compound & symmetry & system & theory & volume [Å³ per atom] & experiment \\
\hline
Sn(SeO3)2 & Pa-3 & - & r²SCAN & 15 & - \\
V3CAs & Pnma & - & r²SCAN & 12 & V3CAs (Cmcm): volume 12.21 Å³/atom (diffraction) \\
tetragonal Li8N2Te & I41md & - & r²SCAN & 12 & - \\
Rb2LaReO6 & Fm-3m & - & PBE & 16 & - \\
orthorhombic SrCaMn2O6 & Pmn21 & - & r²SCAN & 11 & - \\
rhombohedral Ca3Mn5O12 & R3 & - & r²SCAN & 11 & - \\
CrSbTe & P21/c & - & r2SCAN+rVV10 & 25 & - \\
La4As3Te & R-3m & no spin & r²SCAN & 31 & - \\
cubic LaOF & F-43m & - & r²SCAN & 15 & LaOF (R-3m): volume 15.96 Å³/atom (diffraction) \\
tetragonal CsKMg2Bi2 & P4/nmm & - & HSEsol & 35 & - \\
Sr2MnRuO6 & I4/m & - & HSE06 & 12 & - \\
orthorhombic NaC9 & Cmmm & - & r2SCAN+rVV10 & 11 & - \\
monoclinic Fe2OF4 & P2/m & - & PBE+U & 14 & - \\
Rb3LaBi2 & Ibam & - & r2SCAN+rVV10 & 50 & - \\
alpha-PbO2-type CaCl2 & - & - & r2SCAN+rVV10 & 27 & CaCl2 (Pnnm): volume 28.09 Å³/atom (diffraction) \\
hexagonal SrCuAs & P63/mmc & - & r2SCAN+rVV10 & 22 & - \\
hexagonal Zr2TiB6 & P6/mmm & - & r²SCAN & 10 & - \\
triclinic LiMoF4 & P-1 & - & r²SCAN & 11 & - \\
CoFeS4 & P21/c & - & r²SCAN & 14 & - \\
rhombohedral Cs2Co2O5 & R-3m & - & r2SCAN+rVV10 & 23 & - \\
monoclinic MnPS3 & C2/m & - & r²SCAN & 21 & - \\
monoclinic Na4BiNiO6 & C2 & - & r2SCAN+U & 12 & - \\
tetragonal W2N3 & I4/mmm & - & PBE & 11 & - \\
orthorhombic FeOBr & Pmmn & - & r2SCAN+U+rVV10 & 18 & - \\